MoRuN (P4/nmm) by PBEsol -> resistivity times mean free path, ρλ (along c) 13.20 10⁻¹⁶ Ω m²
In2Sn (No. 225) by r2SCAN -> density 6.266 g/cm³, mean distance to the nearest neighbour 3.106 Å, lattice constant a 7.174 Å, mean distance from the In site to its 4 nearest neighbours 3.106 Å
WC-type molybdenum monocarbide, pressure: 10 GPa by r2SCAN -> phonon-limited resistivity at 300 K 7.5 μΩ cm; vs measured: MoC (hexagonal) at ambient pressure: resistivity 50 μΩ cm
GaBPSb (P3m1), +3% biaxial strain in the (0001) plane, other dimensions held by PBEsol -> mean electron mass 0.27 m_e
KLiTe (No. 129) by LDA -> volume 27.7 Å³/atom; vs measured: volume 30.12 Å³/atom (diffraction)
YScAl2N4 (No. 166) by PET-MAD-S 1.6 (machine-learned potential) -> energy of formation -1.63 eV/atom
B20 PtAl (P213) by LDA -> energy of formation -1.07 eV/atom; vs measured: formation enthalpy -199.9 kJ/mol, or -1.036 eV/atom (quoted from the de Boer and Pretorius compilations)
w-BN (P63mc) by PET-MAD-S 1.6 (machine-learned potential) -> shear modulus (Hill average) 376.0 GPa, Young's modulus (Hill average) 839.3 GPa, elastic constant C11 913.7 GPa, elastic constant C12 126.6 GPa, elastic constant C13 44.53 GPa, elastic constant C33 1022 GPa; vs measured: BN (cubic, F-43m): shear modulus 409 GPa (isotropic average); BN (hexagonal, P63/mmc): Young's modulus 84 GPa (ceramic)
CaZn2As2 (No. 164) by PET-OMAD-S (machine-learned potential) -> volume 20.4 Å³/atom; vs measured: volume 21.03 Å³/atom (diffraction)
Ti2InN MAX phase by r2SCAN -> resistivity from phonons at 300 K (in the basal plane) 33.24 μΩ cm, resistivity from phonons at 300 K (along c) 35.72 μΩ cm, electron-phonon coupling constant λ 0.439, electrons' mean free path at 300 K 6.670 nm
hexagonal close-packed zinc by PET-MAD-S 1.6 (machine-learned potential) (remark: doubtful: it relaxed to a cell whose proportions differ from the given one's by over 8%) -> volume 15.2 Å³/atom; vs measured: volume 15.21 Å³/atom (diffraction)
hcp Hf (P63/mmc), +2% biaxial strain in the (0001) plane by PBEsol -> density of states within about 0.2 eV of the Fermi level 0.768 states/eV per atom, mean Fermi velocity 4.093 10⁵ m/s, Drude plasma energy (mean over directions) 4.318 eV, Drude plasma energy (in the basal plane) 4.339 eV, Drude plasma energy (along c) 4.275 eV, resistivity times mean free path, ρλ (mean over directions) 13.33 10⁻¹⁶ Ω m²
ZnO (zinc(II) oxide), (0001) biaxial strain, ε = +0.5% by PET-MAD-S 1.6 (machine-learned potential) -> energy relative to the unstrained cell 0.410 meV/atom, mean in-plane stress, positive in tension 1.109 GPa
α-tin, (001) biaxial strain, ε = -3% by MACE-MPA-0 (machine-learned potential) -> energy relative to the unstrained cell 8.776 meV/atom, mean in-plane stress, positive in tension -1.325 GPa
TiNbCu2 (No. 47) by r2SCAN -> Poisson's ratio (Hill average) 0.366, longitudinal speed of sound in a polycrystal 5.264 km/s, transverse speed of sound in a polycrystal 2.422 km/s, elastic Debye temperature 334.2 K
CoAl3 (No. 123) by EAM (force field) -> volume 15.2 Å³/atom
TaP (I41md), at 4 GPa by PET-OMAD-S (machine-learned potential) -> elastic constant C44 110.5 GPa, Poisson's ratio (Hill average) 0.279, longitudinal speed of sound in a polycrystal 5.648 km/s, transverse speed of sound in a polycrystal 3.126 km/s, elastic Debye temperature 419.0 K
Ti2PtAl (No. 156) by r2SCAN -> calculated band gap 0.00 eV
alpha-aluminium fluoride (No. 167) by PBEsol+D3(BJ) -> volume 10.1 Å³/atom; vs measured: volume 10.90 Å³/atom (diffraction)
ZrCO4 (No. 141) by PBEsol -> lowest optical phonon at the zone centre (negative if imaginary) 118.4 cm⁻¹, mean electronic relative permittivity 4.562, mean linear thermal expansion coefficient at 300 K 4.481 10⁻⁶/K, thermal expansion coefficient across the c axis at 300 K 5.553 10⁻⁶/K, thermal expansion coefficient along the c axis at 300 K 2.336 10⁻⁶/K, mean Grüneisen parameter at 300 K 1.034
ZnSiN2 (R3m), +1.5% biaxial strain in the (11-20) plane by PET-OMAD-S (machine-learned potential) -> energy relative to the unstrained cell 5.526 meV/atom, mean in-plane stress, positive in tension 5.383 GPa
1T-SnSSe, (0001) biaxial strain, ε = +3% by LDA -> lowest optical phonon at the zone centre (negative if imaginary) 149.4 cm⁻¹
Li2CaGeO4 (lithium calcium germanate) (No. 121), (001) biaxial strain, ε = +4.5% by PBEsol -> volume 11.2 Å³/atom; vs measured: unstrained Li2CaGeO4 (I-42m): volume 10.89 Å³/atom (diffraction)
VMo3N4 (No. 187) by PET-OMAD-S (machine-learned potential) -> volume 9.5 Å³/atom
Ca3Sb2 (calcium antimonide) (No. 164) by PBEsol -> volume 32.0 Å³/atom
theta-Al2Cu (I4/mcm), at 1.5 GPa by PET-OMAD-S (machine-learned potential) -> shear modulus (Hill average) 37.23 GPa, Young's modulus (Hill average) 100.2 GPa, elastic constant C11 159.8 GPa, elastic constant C12 83.97 GPa, elastic constant C13 81.56 GPa, elastic constant C33 165.6 GPa; vs measured: Al2Cu (I4/mcm) at ambient pressure: shear modulus 41.4 GPa (4.2 K, ultrasonic pulse-echo); Al2Cu (body-centred tetragonal, I4/mcm) at ambient pressure: Young's modulus 105 GPa
gamma-titanium aluminide (No. 123), pressure: 6 GPa by PET-OMat-S (machine-learned potential) -> lowest optical phonon at the zone centre (negative if imaginary) 290.5 cm⁻¹
Cu2CdGeTe4 (No. 121) by SevenNet-l3i5 (machine-learned potential) -> volume 29.5 Å³/atom
ordered Si0.5Ge0.25Sn0.25 (No. 25), +2.25% biaxial (001) strain at constant perpendicular cell length by PET-OMAD-S (machine-learned potential) -> lowest optical phonon at the zone centre (negative if imaginary) 76.86 cm⁻¹
Zr2P2S (No. 164) by r2SCAN -> density 4.668 g/cm³, mean distance to the nearest neighbour 2.622 Å, lattice constant a 3.956 Å, lattice constant c 7.258 Å, mean distance from the P site to its 4 nearest neighbours 2.585 Å
Pd (palladium), (001) biaxial strain, ε = +1.5% by PBE -> resistivity times mean free path, ρλ (in the basal plane) 4.098 10⁻¹⁶ Ω m², resistivity times mean free path, ρλ (along c) 4.215 10⁻¹⁶ Ω m²
NaCl-type cadmium selenide by PET-OMat-S (machine-learned potential) -> volume 23.7 Å³/atom; vs measured: CdSe (P63mc): volume 28.05 Å³/atom (diffraction)